Calculated properties

[r2SCAN] RbKMnF5 [C2/m]: largest on-site spin moment = 3.760 μ_B
[r2SCAN] monoclinic ZrVSe4 [Pc, no. 7], (001) biaxial strain, ε = -3.6%: total magnetic moment per atom = 0.2 μB/atom
[vdW-DF] trigonal NbW3S2Se6 [P3m1, no. 156]: D(E) averaged from about 0.4 eV below to about 0.4 eV above E_F = 0.232 states/eV per atom
[SevenNet-0 (machine-learned potential)] rhombohedral Li2NbOsO6 [R3, no. 146], (0001) biaxial strain, ε = -0.8%: mean atomic volume = 11 A^3/atom
[PET-MAD-S 1.6 (machine-learned potential)] monoclinic InGa5P6 [Cm, no. 8]: bulk modulus B_0 = 77 GPa
[BLYP] cubic Te [Pm-3m, no. 221]: mean atomic volume = 36 A^3/atom [observed: Te (P3221): volume = 33.77 Å³/atom (diffraction)]
[RPBE] trigonal CdHgBeTe3 [P3m1, no. 156], uniaxial [1-100] strain of -1.5%: m_e* = 0.07 m₀
[PBE+D3(BJ)] SiSSe [P3m1]: second-order elastic constant C33 = 37.27 GPa, second-order elastic constant C44 = 12.22 GPa